Computed values

Within MACE-MPA-0 (machine-learned potential), MgPb$_2$ZnTe$_4$ in R3m (lattice fixed to that of MgHg$_2$ZnTe$_4$) (remark: without LO-TO splitting) is found to have a highest Γ-point phonon frequency of 263 cm^-1.
ordered InSe$_{0.5}$S$_{0.5}$ in R3m was studied in DFT-PBEsol (remark: without LO-TO splitting), where its highest Γ-point phonon frequency equals 203 cm^-1.
AsSCl in P3m1 was studied in PET-MAD-S 1.6+D3(BJ) (machine-learned potential) (remark: without LO-TO splitting), where its highest Γ-point phonon frequency equals 337 cm^-1.
Within PET-MAD-S 1.6 (machine-learned potential), CsKAuAs in Ama2 (remark: without LO-TO splitting) is found to have a highest Γ-point phonon frequency of 203 cm^-1.
WO$_3$ in P$\bar{4}$2$_1$m was studied in DFT (r2SCAN) (remark: without LO-TO splitting), where its highest Γ-point phonon frequency equals 1059 cm^-1.
Within DFT-PBEsol, BaZnBiH in P3m1 (remark: without LO-TO splitting) is found to have a highest Γ-point phonon frequency of 1212 cm^-1.
GaBr$_2$I in P6$_3$/mmc ((11$\bar{2}$0) in-plane biaxial strain of -0.5%) was studied in DFT (r2SCAN) (remark: without LO-TO splitting), where its highest Γ-point phonon frequency equals 199 cm^-1.
Within DFT-PBEsol, Mn$_3$Pb in P6$_3$/mmc (remark: without LO-TO splitting) is found to have a highest Γ-point phonon frequency of 252 cm^-1.
Within DFT-PBEsol, CdPtF$_6$ in R$\bar{3}$ (remark: without LO-TO splitting) is found to have a highest Γ-point phonon frequency of 599 cm^-1.
Within DFT-PBEsol, Sr$_2$ZnO$_2$Br$_2$ in C2/m ((100) in-plane biaxial strain of +1%) (remark: without LO-TO splitting) is found to have a highest Γ-point phonon frequency of 690 cm^-1.
VAu3 in P4/nmm was studied in DFT-PBEsol (remark: without LO-TO splitting), where its highest Γ-point phonon frequency equals 269 cm^-1.
In experiments on unstrained CuAlO2 (delafossite 3R, R-3m), the highest zone-centre phonon is 773 cm⁻¹ (powder, 300 K, Raman spectroscopy). 2H-CuAlO2 in P63/mmc (+1.6% biaxial strain in the (10-10) plane) was studied in hybrid DFT (HSE06) (remark: without LO-TO splitting), where its highest Γ-point phonon frequency equals 849 cm^-1.
Within DFT (r2SCAN), RbYIn$_2$F$_6$ in R3 (under 3 GPa pressure) (remark: without LO-TO splitting) is found to have a highest Γ-point phonon frequency of 459 cm^-1.
MgAg2SbS4 in I-42m was studied in DFT-PBEsol (remark: without LO-TO splitting), where its highest Γ-point phonon frequency equals 314 cm^-1.
Within HISS, YSc$_3$In$_2$N$_6$ in P3m1 (+4.5% (10$\bar{1}$0) biaxial strain, out-of-plane dimension fixed) (remark: without LO-TO splitting) is found to have a highest Γ-point phonon frequency of 629 cm^-1.
Within r²SCAN+D3(BJ), ZnN$_6$ in P2$_1$/c ([010] axis strained by +1.5%, remaining dimensions unchanged) (remark: without LO-TO splitting) is found to have a highest Γ-point phonon frequency of 2279 cm^-1.
AlB2-type CrB2 in P6/mmm was studied in DFT-PBEsol (remark: without LO-TO splitting), where its highest Γ-point phonon frequency equals 949 cm^-1.
SrNb$_2$O$_6$ in C2/m was studied in SOGGA (remark: without LO-TO splitting), where its highest Γ-point phonon frequency equals 849 cm^-1.
B2 RuAl in Pm-3m (-4.5% uniaxial strain along [111], other dimensions held) was studied in hybrid DFT (HSE06) (remark: without LO-TO splitting), where its highest Γ-point phonon frequency equals 395 cm^-1.
SrCa$_3$Ge$_2$O$_8$ in Pm (lattice fixed to that of SrCa$_3$Sn$_2$O$_8$) was studied in MACE-MPA-0 (machine-learned potential) (remark: without LO-TO splitting), where its highest Γ-point phonon frequency equals 566 cm^-1.
Within DFT (r2SCAN), TlS$_3$Cl in R3m (remark: without LO-TO splitting) is found to have a highest Γ-point phonon frequency of 568 cm^-1.
Within DFT-PBEsol, La$_6$As$_2$Se$_3$S in C2 (lattice fixed to that of La$_6$P$_2$Se$_3$S) (remark: without LO-TO splitting) is found to have a highest Γ-point phonon frequency of 240 cm^-1.
Within DFT-PBEsol, ScGaCO in P63mc (remark: without LO-TO splitting) is found to have a highest Γ-point phonon frequency of 669 cm^-1.
Within DFT-PBEsol, SrZrCu$_2$Zn$_2$ in P$\bar{3}$m1 (remark: without LO-TO splitting) is found to have a highest Γ-point phonon frequency of 205 cm^-1.
MgWSe$_4$ in P2/c was studied in DFT (r2SCAN) (remark: without LO-TO splitting), where its highest Γ-point phonon frequency equals 274 cm^-1.
WIr$_2$Cu in I4/mmm was studied in PET-OMat-S (machine-learned potential) (remark: without LO-TO splitting), where its highest Γ-point phonon frequency equals 208 cm^-1.
Within DFT-PBEsol, Ta5Rh in P4/mmm (remark: without LO-TO splitting) is found to have a highest Γ-point phonon frequency of 187 cm^-1.
Within DFT-PBEsol, RuSi$_2$Al$_6$ in P$\bar{6}$2m (remark: without LO-TO splitting) is found to have a highest Γ-point phonon frequency of 359 cm^-1.
TiAl$_2$Si$_2$ in P$\bar{3}$m1 was studied in DFT-PBEsol (remark: without LO-TO splitting), where its highest Γ-point phonon frequency equals 411 cm^-1.
Within r²SCAN+D3(BJ)-ATM, HgHfCl$_6$ in R$\bar{3}$ (uniaxially strained by +3% along [0001]) (remark: without LO-TO splitting) is found to have a highest Γ-point phonon frequency of 340 cm^-1.
Ga6P2AsSb3 in P3m1 was studied in DFT-PBEsol (remark: without LO-TO splitting), where its highest Γ-point phonon frequency equals 349 cm^-1.
Ga$_3$Al$_2$As$_4$Sb in Cm was studied in DFT (r2SCAN) (remark: without LO-TO splitting), where its highest Γ-point phonon frequency equals 363 cm^-1.